Crystal & Space group & Case & Method & Remark & Result & expt. \\
\hline
Cs2GeSe3 & #12 & - & QSGW with the vertex & - & vertex-corrected QSGW band gap 3.79 eV; lowest direct QP bandgap (QSGW incl. vertex correction) 3.92 eV & - \\
CaVO2 & I41/amd & start: HSE06 & spin-polarised G0W0@HSE06 & - & onset of empty d states above EC in HSE06-based G0W0 0.28 eV & - \\
MnRu3 & #194 & non-spin-polarized & r²SCAN & - & crystal density 11.63 g cm⁻³; atomisation energy per atom 5.40 eV/atom; N(EF) 0.842 per eV per atom & - \\
chalcopyrite magnesium silicon phosphide & #122 & - & r²SCAN+rVV10 & - & crystal density 2.29 g cm⁻³; energy relative to competing phases -78 meV per atom; atomisation energy per atom 3.95 eV/atom & density = 2.29 g/cm³ (chalcopyrite, from lattice constants) \\
CaMo2O4 & #119 & - & HSE & - & V/N 12.0 Å3/atom & - \\
CuAlGeTe4 & #82 & - & r²SCAN+rVV10 & - & bulk modulus B0 39 GPa & - \\
ThCoSi3 & I4mm & - & r²SCAN & - & net magnetization 0.00 Bohr magnetons per atom & - \\
ordered Ga0.5Al0.5N & #156 & - & r²SCAN & - & bulk modulus B0 204 GPa & - \\
Y5ScN6 & #12 & - & r²SCAN & - & formation energy from the elements -1.96 eV/atom & - \\
MnSn(PO4)2 & #12 & double counting: following, bands: pbesol, kelvin: 600 & PBEsol+DMFT at 600 K & - & spectral weight on magnetic ions normalised to the total at the poorer edge of the DMFT energy gap, assigned 0 if there is no gap or a broad band sets it 1 % & - \\
Ca3MgO4 & Cmmm & (201) surface & r²SCAN & - & ionisation energy 4.31 eV & - \\
Ga4SnO8 & #12 & - & HSE & - & computed energy gap 4.05 eV & - \\
Sc6MnAs2 & #189 & - & r²SCAN & - & net magnetization 0.17 Bohr magnetons per atom & - \\
Ti4Cr2Ge5 & #72 & u: 5.9, double counting: fixed, bands: pbesol, kelvin: 600 & PBEsol+DMFT at 600 K with U = 5.9 eV and a fixed double counting, paramagnetic & - & PM-state E_gap (DMFT) 0.0 eV; DMFT mass enhancement 1.59; DMFT-calculated electronic heat capacity coefficient per f.u. 32.8 mJ/(mol K²); max. long-lived local moment mz (DMFT, PM phase) 0.93 μB; largest equal-time local moment along one axis in DMFT 2.263 μB & - \\
Ti15VO24 & #1 & - & r²SCANh & - & computed energy gap 0.97 eV & - \\
Ti4H5 & #111 & - & r²SCAN & - & shear elastic modulus 44 GPa; Young's modulus (Y) 118 GPa & - \\
ZnAl2Se2S2 (103) surface & #74 & - & r²SCAN & - & surface energy 0.55 J/m2 & - \\
tetratitanium heptoxide & #1 & - & r²SCAN+U & - & bulk modulus B0 187 GPa & - \\
V3MoO6 & #146 & - & r²SCAN+U & - & shear elastic modulus 62.3 GPa; Young's modulus (Y) 170 GPa & - \\
Li2SrSiTe4 & #121 & - & r²SCAN & - & shear elastic modulus 15 GPa; Young's modulus (Y) 38 GPa & - \\
tetracalcium aluminoferrite & #46 & - & UppASD on a fit to orders in HSE06 & - & Néel temperature TN adopted in atomistic spin dynamics (ASD) 520 K; highest magnon frequency at room temperature 15.9 THz; linewidth of the highest-frequency magnons at room temperature 1.5 THz & - \\
ilmenite-type MgGeO3 & R-3 & - & AFQMC on cohesion (with the RPA's size correction) & - & AFQMC cohesive energy 5.168 eV/atom; fraction of the cohesive energy due to electron correlation 38 % & - \\
iron(III) tantalate & #109 & - & r²SCAN+U & - & site magnetic moment (max.) 4.00 μB; saturation magnetization 0.00 T; magnetic energy difference ΔE = E_other − EFM (lowest-energy other order) -86 meV per magnetic atom & FeTaO4 (P42/mnm): ordered moment = 2.96 μB (for Fe, 77 K) \\
copper selenophosphate & #121 & - & r²SCAN & - & V/N 20.4 Å3/atom & Cu3PSe4 (Pmn21): volume = 20.39 Å³/atom (diffraction) \\
RhSn4 & #142 & - & r²SCAN & - & formation energy from the elements -0.20 eV/atom & - \\
NaRh2O4 & #62 & - & r²SCAN & - & crystal density 6.64 g cm⁻³; energy relative to competing phases -27 meV per atom; atomisation energy per atom 4.53 eV/atom; N(EF) 0.16 per eV per atom & - \\
ZrMoN2 & Pnma & - & PBEsol+DMFT at 600 K & - & spectral weight on magnetic ions normalised to the total at the poorer edge of the DMFT energy gap, assigned 0 if there is no gap or a broad band sets it 0.00 % & - \\
CaBeO2 & #122 & - & r²SCAN & - & computed energy gap 5.49 eV & - \\
TiMoN2 & #59 & - & HSE & - & computed energy gap 0.00 eV & - \\
barium zirconium borate & #167 & - & r²SCAN+rVV10 & - & formation energy from the elements -3.22 eV/atom & - \\
Pt7InSi2 (112) surface & #139 & - & r²SCAN & - & surface energy 1.71 J/m2 & - \\
LaCrTeO6 (10-13) surface & #163 & - & r²SCAN & may be polar & surface energy 1.17 J/m2 & - \\